body-centered cubic Pb was studied in PBE, where its volume per atom equals 31.6 Å^3/atom. Experiment gives Pb (Fm-3m) a volume of 30.33 Å³/atom (diffraction).

Within LDA, rhombohedral GeSe (R3m) is found to have an isotropic shear modulus μ (Hill approximation) of 37.93 GPa, a Young's modulus (Voigt–Reuss–Hill average) of 92.27 GPa, an elastic tensor component C11 of 126.2 GPa, an elastic tensor component C12 of 26.57 GPa, an elastic tensor component C13 of 34.00 GPa and an elastic tensor component C33 of 65.40 GPa.

Within PBE+D3(BJ), PdNiTe4 (P2/m) (-3% isotropic strain within the (001) plane) is found to have a longest Pd–X distance (X = first-shell neighbor) of 2.708 Å and an ε_⊥ (normal to the (001) plane) of 2.700 %.

MnRuAs (P-62m) was studied in PBEsol, where its unit-cell parameter a equals 6.440 Å, its unit-cell edge length c equals 3.570 Å, its theoretical density equals 8.971 g/cm3, its average nearest-neighbor distance equals 2.489 Å, its smallest first-neighbour distance of ruthenium equals 2.428 Å and its longest Ru–X distance (X = first-shell neighbor) equals 2.436 Å. In the lab, it shows a = 6.516, c = 3.614 Å (diffraction).

Within PW91, CdIn (P-6m2) is found to have a DOS within ~0.2 eV of E_F of 0.447 states/eV per atom.

Within PET-OMAD-S (machine-learned potential), Mg4SnGeSi2N8 (P1) (ε_[100] = +0.75%, uniaxial) is found to have a ΔE vs. the undeformed cell of 0.402 meV atom⁻¹ and a stress along the uniaxial loading direction (positive for tension) of 1.516 GPa.

Within PBEsol, TiV3O8 (P2/m) (under an applied pressure of 10 GPa) is found to have a volume per atom of 9.5 Å^3/atom.

Within PBE, TiVO4 (Pmmm) (-1% isotropic strain within the (001) plane) is found to have a DOS within ~0.4 eV of E_F of 0.380 states/eV per atom, a spin polarization around the Fermi energy of 90.14 %, a maximum spin magnetic moment on a single atom of 1.033 μB, a ΔE vs. the undeformed cell of 3.993 meV atom⁻¹ and a mean biaxial stress (tension positive) of -5.939 GPa.